Calculated properties

V_Te[0] in Sc6Bi5Te (No. 12) (tellurium-rich environment) was studied in r2SCAN+rVV10, where its energy of formation equals 4.2 eV.
Within r2SCAN meta-GGA, a (10-11)-oriented surface of Sc3Fe8Al (No. 160) is found to have an E_surf of 2.0 J m-2.
Within DD-r2SCANH with spin-orbit coupling, Rb6AlSb3 (No. 11) is found to have a lowest direct band-to-band transition energy minus band gap in DD-r2SCANH of 0.13 eV.
SrMg3In2 (No. 12) was studied in r2SCAN+rVV10, where its elongation of the Wulff shape equals 1.08, its flatness of the crystal's equilibrium form equals 1.05, its fractional area of the dominant set of symmetry-equivalent faces on the Wulff polyhedron equals 18 %, its area-weighted mean surface energy from the Wulff construction equals 0.791 J m-2, its formation energy E_f of 5 nm NPs equals -0.125 eV/atom and its sphericity of the Wulff shape equals 0.96.
Nb4AlC3 (No. 194) was studied in r2SCAN meta-GGA, where its shear elastic modulus equals 154 GPa and its elastic modulus (E) equals 376 GPa. Experiment gives it a shear modulus of 127 GPa (413 MAX phase) and a Young's modulus of 306 GPa.
LiBiBr4 (No. 13) was studied in r2SCAN+rVV10, where its bulk elastic modulus equals 24 GPa.
Within HSE06+D3, CuIn3P2Te2 (No. 115) is found to have an average volume per atom of 27 Å^3/atom.
Within r2SCAN meta-GGA, LiMo3O8 (No. 12) is found to have a bulk elastic modulus of 40 GPa.
Within r2SCAN meta-GGA, Zr7TaN8 (Fm-3m) is found to have an E_form of -1.8 eV/atom.
Within r2SCAN meta-GGA, KSmO2 (R-3m) is found to have a density of 5.39 g/cm³ and a formation energy ΔE_cp relative to the most competing phases of -129 meV/atom. Experiment gives it a density of 5.45 g/cm³ (α-NaFeO2 type, X-ray density).
TiTc (Pm-3m) was studied in r2SCAN meta-GGA, where its bulk elastic modulus equals 217 GPa.
NbSi (Pnma) was studied in r2SCAN meta-GGA, where its E_form equals -0.6 eV/atom.
Within r2SCAN meta-GGA, a (100)-oriented surface of D03 Fe3Ga (No. 225) is found to have a WF of 4.2 eV.
Within r2SCAN, against HSE06's band edges, Cr on Sc's site in YSc3O6 (P21/m) is found to have a donor level below the CBM of 2.86 eV and an ionization energy of the deepest defect level, measured from the nearer band edge of 1.41 eV.
Within HSE06 hybrid DFT, normal spinel Mg2SnO4 (Fd-3m) is found to have a calculated VBM–CBM gap of 3.8 eV.
Within r2SCAN+rVV10, K2Pt2Sn (No. 71) is found to have a density of 7.46 g/cm³, a formation energy ΔE_cp relative to the most competing phases of 49 meV/atom, an energy of cohesion of 3.83 eV/atom and a DOS(E_F) of 0.49 per eV per atom.
PbSn4Te5 (No. 166) was studied in r2SCAN+rVV10, where its bulk elastic modulus equals 46 GPa.
Within a fit to the RPA's screening (on r2SCAN's bands), BeCdSn2P4 (I-4) is found to have a reciprocal screening length of 1.22 Å⁻¹.
V_O[0] in ZnBeO2 (No. 122) (oxygen-rich environment) was studied in HSE06 hybrid DFT, where its energy of formation equals 5.1 eV.
PbBi2Te4 (R-3m) was studied in the study of doping limits (r2SCAN+rVV10, against HSE06's band edges), where its n-type doping limit (E_CBM − E_F) equals 0.24 eV, its p-type Fermi-level pinning energy above the valence-band maximum equals 0.15 eV and its larger of the doping-limit offsets E_C − E_lim(n) and E_lim(p) − E_V equals 0.24 eV.
Hg3Te2S (Imm2) was studied in r2SCAN+rVV10, where its shear elastic modulus equals 13 GPa and its elastic modulus (E) equals 36 GPa.
Within r2SCAN+rVV10, Hf3PSe3 (I4132) is found to have an E_form of -1.5 eV/atom.
ZnMn2S4 (No. 227) was studied in r2SCAN meta-GGA (remark: with most of the surface rearranged), where its elongation of the Wulff shape equals 1, its flatness of the crystal's equilibrium form equals 1, its fractional area of the dominant set of symmetry-equivalent faces on the Wulff polyhedron equals 69 %, its area-weighted mean surface energy from the Wulff construction equals 0.484 J m-2 and its formation energy E_f of 5 nm NPs equals -0.822 eV/atom.
Within r2SCAN+rVV10, the (010) surface of Ba2SnTe3 (Pnma) (remark: perhaps lowered by a distortion) is found to have an E_surf of 0.3 J m-2.
MgCdSn2As4 (I-4) was studied in G0W0 with spin-orbit coupling, where its calculated VBM–CBM gap equals 0.8 eV.
MgZr3Co8 (No. 160) was studied in r2SCAN meta-GGA, where its bulk elastic modulus equals 151 GPa.
A (100)-oriented surface of YZr4N4 (No. 87) was studied in r2SCAN meta-GGA, where its E_surf equals 1.9 J m-2.
ordered ZnSiAs1.5P0.5 (No. 5) was studied in r2SCAN meta-GGA, where its total (electronic + ionic) dielectric constant ε_0 for screening of a point charge equals 12.2.
CuTaO3 (C2/m) was studied in HSE06 hybrid DFT, where its calculated VBM–CBM gap equals 3.0 eV. In the lab, CuTaO3 (R-3c) shows a band gap of 2.23 eV (powder, diffuse reflectance).
Li2Ag2Ge (No. 166) was studied in r2SCAN meta-GGA, where its net magnetic moment μ equals 0.0 μB per atom.
SrSbO2Cl (No. 63) was studied in r2SCAN+rVV10, where its average volume per atom equals 18 Å^3/atom.
Within HSE06 hybrid DFT, Ba8PtO2 (No. 12) is found to have a calculated VBM–CBM gap of 0.0 eV.